Simulation summary

HSE06 hybrid DFT gives pyrite-type MgO2 (+1.5% uniaxial strain along [001]) a lowest ω_opt(Γ) (< 0 if imaginary) of 224.8 cm-1.

DFT (PBEsol) gives rhombohedral BaZn2Si [R-3m] a heat of formation of -0.17 eV per atom.

r2SCAN meta-GGA gives monoclinic Ta4NbW [C2/m] (-1.6% biaxial strain in the (010) plane) (remark: without LO-TO splitting) a highest phonon wavenumber at q = 0 (without LO–TO splitting) of 216 cm-1.

DFT-LDA gives orthorhombic Sc4As3S [Cmmm] a lowest ω_opt(Γ) (< 0 if imaginary) of 117.3 cm-1.

DFT (PBEsol) gives cubic Tl2PtCl6 [Fm-3m] a mean atomic volume of 25.2 Å^3/atom. As measured, it has a volume of 25.79 Å³/atom (diffraction).

PBEsol+DMFT gives rhombohedral YLuPdZnO6 [R3] a theoretical band gap Eg of 2.66 eV.

vdW-DF3-opt1 gives rhombohedral LaBr2 [R3m] (+2.4% biaxial strain in the (0001) plane, other dimensions held) a mean magnitude of the group velocity on the Fermi surface of 1.012 10⁵ m/s, an E_strain of 6.943 meV per atom and a ⟨σ∥⟩ (tension positive) of 1.386 GPa.

r2SCAN+D3(BJ) gives trigonal Sc2H2IBr3 [P3m1] a heat of formation of -1.58 eV per atom.

r2SCAN meta-GGA predicts that TaNi5 [P-62m] (-4.5% uniaxial strain along [0001]) (remark: doubtful: the average over energy may be far from the value at the Fermi level itself, and can even change the other way) has a density of electronic states g(E) within roughly 0.2 eV on either side of the Fermi level of 0.723 states/eV per atom.

HSE06 hybrid DFT gives hexagonal Fe3Sn2Pb [P-6m2] (remark: without LO-TO splitting) a highest phonon wavenumber at q = 0 (without LO–TO splitting) of 252 cm-1.

HSE06+D3 predicts that PbBrI [R-3m] (at 2 GPa) has a theoretical band gap Eg of 2.70 eV.

r2SCAN+SOC gives orthorhombic Mo2PdSi3 [Amm2] a mean atomic volume of 14.0 Å^3/atom.

PBEsol+SOC gives tetragonal Sr3LaFe4C4 [I4mm] a theoretical band gap Eg of 0.00 eV.

r2SCAN meta-GGA predicts that cubic ordered GaP0.25As0.75 [P-43m] has a mean atomic volume of 22.1 Å^3/atom.

DFT-LDA predicts that cubic MgPtZnIn [F-43m] has a heat of formation of -0.37 eV per atom.

HSE06 hybrid DFT predicts that monoclinic Ca3La3AlGa2Si3 [C2] has a theoretical band gap Eg of 0.00 eV.

DFT (PBEsol) predicts that tetragonal FeNi2MgN [P4/mmm] has a density of electronic states g(E) within roughly 0.2 eV on either side of the Fermi level of 0.632 states/eV per atom, a spin polarization P close to the Fermi level of 33.45 %, a GH of 86.69 GPa, a polycrystalline Young's modulus (Hill) of 225.5 GPa, a stiffness matrix element C11 of 329.0 GPa and a stiffness matrix element C12 of 111.7 GPa.

r2SCAN meta-GGA predicts that cubic MgNi3Sc4 [Im-3m] has a density of electronic states g(E) within roughly 0.4 eV on either side of the Fermi level of 0.649 states/eV per atom, a GH of 50.91 GPa, a polycrystalline Young's modulus (Hill) of 129.2 GPa, a highest Gamma-point phonon wavenumber of the calculated cell of 388.3 cm-1, a MgSc–NiSc mixing energy (Pm-3m endmembers as reference) of 101.6 meV per atom and a Poisson's ratio from the Hill-averaged bulk and shear moduli of 0.269.

DFT (PBEsol) gives Ga2AlB3N2As4 [Cm] a mean atomic volume of 14.5 Å^3/atom.

vdW-DF-C09 gives rhombohedral NaOsF6 [R-3m] a heat of formation of -2.23 eV per atom.

HSE06 hybrid DFT gives tetragonal RbN3 [P4/mmm] (on the lattice of KN3) a theoretical band gap Eg of 5.12 eV.

optB88-vdW predicts that CdI2-type TiTe2 (+4.5% shear strain between [1-100] and [0001]) has a density of electronic states g(E) within roughly 0.2 eV on either side of the Fermi level of 0.496 states/eV per atom, a mean magnitude of the group velocity on the Fermi surface of 3.533 10⁵ m/s, an E_strain of 2.310 meV per atom and a shearing stress of 0.608 GPa.

PET-OMAD-S (machine-learned potential) gives trigonal ordered ZnS0.8Te0.2 [P3m1] (-3% uniaxial strain along [1-100]) (remark: without LO-TO splitting) a highest phonon wavenumber at q = 0 (without LO–TO splitting) of 345 cm-1.

HSE06 hybrid DFT gives monoclinic TlSbF6 [C2/m] (-0.5% biaxial strain in the (001) plane) a theoretical band gap Eg of 5.36 eV.

SevenNet-l3i5+D3(BJ) (machine-learned potential) gives tetragonal AgGa4AlSe8 [P-42m] (remark: without LO-TO splitting) a highest phonon wavenumber at q = 0 (without LO–TO splitting) of 371 cm-1.

DFT (PBEsol) gives AgAlS2 [P3m1] (+0.5% biaxial strain in the (10-10) plane) a lowest ω_opt(Γ) (< 0 if imaginary) of 43.90 cm-1.

r2SCAN+D3(BJ) predicts that cubic Ar [Pm-3n] (at 3 GPa) has a mean atomic volume of 28.0 Å^3/atom.

PET-MAD-S 1.6 (machine-learned potential) predicts that Ag3PS4 [P-43m] (+0.5% biaxial strain in the (111) plane) has a mean atomic volume of 22.0 Å^3/atom. Experimentally, unstrained Ag3PS4 (Pmn21) has a volume of 21.32 Å³/atom (diffraction).

rSCAN predicts that CaSrSTe [R3m] has a mean atomic volume of 29.9 Å^3/atom.

r2SCAN meta-GGA gives InAg6Al [P4/mmm] a heat of formation of -0.03 eV per atom.

HSE06 hybrid DFT predicts that hexagonal Pb3SrTa2O9 [P63/m] has a mass density of 8.393 g/cm3, a ⟨dNN⟩ of 2.103 Å, a unit cell dimension a of 5.931 Å, a c-axis lattice parameter of 15.78 Å and a mean nearest-neighbour (NN) distance of lead for a coordination number of 6 of 2.644 Å.

DFT-LDA gives MgLiVO4 [Cmcm] (at 5 GPa) a ⟨ε∞⟩ of 3.683 and an orientationally averaged refractive index in the long-wavelength limit of 1.919.